| compound | symmetry | system | functional | remark | result | expt. |
|---|---|---|---|---|---|---|
| Pt4TaS10 | C2/m, monoclinic | (100) biaxial strain, ε = -2% | PBE+D3(BJ) | - | calculated band gap 0.00 eV | - |
| BiTaK2O6 | Fm-3m, cubic | - | GGA-PBE | doubtful: the gap is so narrow that the bands may be inverted | mean electron effective mass 0.25 m_e | - |
| NiPtCo2Si4 | Pm, monoclinic | uniaxially strained by -2.4% along [010] | GFN1-xTB (tight binding) | doubtful: it relaxed to a cell whose proportions differ from the given one's by over 8% | energy relative to the unstrained cell 1.688 meV/atom; uniaxial stress, positive in tension -1.757 GPa | - |
| Sc3LuLa4O12 | P-1, triclinic | uniaxially strained by -1% along [001] | r²SCAN | - | calculated smallest direct gap 4.357 eV | - |
| Bi2SeTe2 | - | two-dimensional crystal | LDA | - | mean in-plane Young's modulus of the sheet 58.77 N/m | - |
| GST-124 (GeSb2Te4) | I-4m2, tetragonal | pressure: 1.5 GPa | MACE-MPA-0 (machine-learned potential) | - | volume 31.0 Å³/atom | - |
| Li2AgIn | F-43m | - | LDA | - | formation energy -0.36 eV/atom | - |
| Ni2GeSi | P21/m | - | GGA-PBE | - | lattice constant a 5.294 Å; lattice constant b 3.406 Å; lattice constant c 5.762 Å; density 6.973 g/cm³; mean distance to the nearest neighbour 2.317 Å; β of the conventional cell 90.04 ° | - |
| AlInSe2 | Cm, monoclinic | uniaxially strained by +1% along [100] | PBE0@PBE | - | calculated smallest direct gap 2.347 eV | - |
| In5GaAlN7 | R3m | - | MACE-MPA-0 (machine-learned potential) | without LO-TO splitting | highest zone-center phonon frequency 722 cm-1 | - |
| CdGe2I6 | P-3m1, trigonal | +3% biaxial strain in (0001), no Poisson relaxation | rev-vdW-DF2 | doubtful | hole mass (harmonic mean over directions) 0.874 m_e | - |
| beta-Ga2O3 | C2/m | -1% biaxial strain in the (100) plane | GGA-PBEsol | - | calculated band gap 2.26 eV | unstrained Ga2O3 (monoclinic beta, C2/m): band gap 4.56 eV (ceramic, UV-vis absorption) |
| AlIn3Sc3N7 | Cm, monoclinic | (001) biaxial strain, ε = +3% | GGA-PBE | - | mean electron effective mass 0.17 m_e | - |
| LaCrO3 | Pm-3m | - | MS2 | not the ground state | net magnetic moment 0.60 μB/atom | - |
| Al4SeS3 | P3m1, trigonal | - | r2SCAN+D3(BJ) | - | calculated band gap 1.60 eV | - |
| yttrium orthotantalate (YTaO4) | P21/c, monoclinic | - | SevenNet-0 (machine-learned potential) | without LO-TO splitting | highest zone-center phonon frequency 827 cm-1 | YTaO4 (C2/c): highest zone-centre phonon 825 cm⁻¹ (powder, Raman at room temperature) |
| ZrMg4N4 | P-43m, cubic | - | GW (G₀W₀@PBE) | - | calculated band gap 3.30 eV | - |
| In6N5P | P3m1, trigonal | (0001) biaxial strain, ε = -1.6% | GGA-PBEsol | - | density of states within about 0.4 eV of the Fermi level 0.075 states/eV per atom; energy relative to the unstrained cell 6.226 meV/atom; mean in-plane stress, positive in tension -3.551 GPa | - |
| HgCd2S3 | I-4m2, tetragonal | (001) biaxial strain, ε = -2% | PET-OMat-S+D3(BJ) (machine-learned potential) | - | lowest optical phonon at the zone centre (negative if imaginary) 26.04 cm⁻¹ | - |
| AgAsF4 | Cmmm | at 8 GPa | GGA-PBEsol | - | volume 14.1 Å³/atom | - |
| SnTiSr2O6 | I4/m, tetragonal | - | HSE03 | doubtful: the step to a band edge, which was taken from another method's bands, may not hold here | calculated band gap 4.18 eV | - |
| Ca2TiSnO6 | Pmm2 | - | rigid-ion Morse (force field) | doubtful | volume 12.2 Å³/atom | - |
| MoW2Si6 | C222, orthorhombic | (100) biaxial strain, ε = +1.2% | PET-OMat-S (machine-learned potential) | - | volume 13.8 Å³/atom | - |
| InYAg2Se4 | I-4, tetragonal | - | revPBE | doubtful | hole mass (harmonic mean over directions) 2.040 m_e | - |